First-principles data

With MACE-MPA-0 (machine-learned potential), we obtain for K₂AgGaH₆ (space group #225) (at a pressure of 9 GPa) a volume of 10.8 Å³ per atom.

With r2SCAN+D3(BJ), we obtain for TaNbW₂Se₈ (space group #25) (-3.6% (010) biaxial strain) a volume of 20.1 Å³ per atom.

Calculations on Cu₂S (space group #96) (-1% uniaxial deformation along [110]) with r2SCAN+D3(BJ)-ATM yield a volume of 14.3 Å³ per atom. In experiments on unstrained Cu2S (P43212), the volume is 15.02 Å³/atom (diffraction).

Calculations on half-Heusler ErNiSb (space group F-43m) (-1.5% biaxial strain in the (001) plane) with PBEsol yield a volume of 20.0 Å³ per atom. As measured, unstrained ErNiSb (F-43m) has a volume of 20.55 Å³/atom (diffraction).

Calculations on Nb₂CrCo₃ (space group #194) with PET-OMat-S (machine-learned potential) yield a volume of 12.9 Å³ per atom.

Calculations on InCuO (space group #67) (at a pressure of 15 GPa) with revPBE yield a volume of 14.0 Å³ per atom.

Calculations on Ir₂CoNi₅Si₈ (space group #6) (+4.5% (001) biaxial strain) with GFN1-xTB (tight binding) (remark: doubtful: it relaxed to a cell whose proportions differ from the given one's by over 8%) yield a volume of 14.7 Å³ per atom.

Calculations on MgCuSnGeO₆ (space group #146) with PBEsol yield a volume of 10.5 Å³ per atom.

With PET-OMat-S (machine-learned potential), we obtain for Ga₃P₂As (space group #156) a volume of 21.8 Å³ per atom.

With PET-MAD-S 1.6 (machine-learned potential), we obtain for K₄SnS₄ (space group #215) (-0.75% (001) biaxial strain) a volume of 30.1 Å³ per atom.

Calculations on Ta₃Al₅ (space group #47) with PET-OMat-S (machine-learned potential) yield a volume of 16.4 Å³ per atom.

Calculations on HfO2 (space group Pca21) (+3% uniaxial strain along [100]) with PBE yield a volume of 11.5 Å³ per atom. Measurements on unstrained HfO2 (P21/c) find a volume of 11.53 Å³/atom (diffraction).

Calculations on bcc W with RPBE yield a volume of 16.3 Å³ per atom. When it is measured, the volume is 15.85 Å³/atom (298 K, diffraction).

Calculations on AgRuOS (space group #160) with MACE-MPA-0 (machine-learned potential) yield a volume of 14.0 Å³ per atom.

Calculations on AgCu2Al (space group F-43m) with PBEsol yield a volume of 13.5 Å³ per atom.

Calculations on Ge₂Si₅C (space group #25) with GFN1-xTB (tight binding) yield a volume of 19.7 Å³ per atom.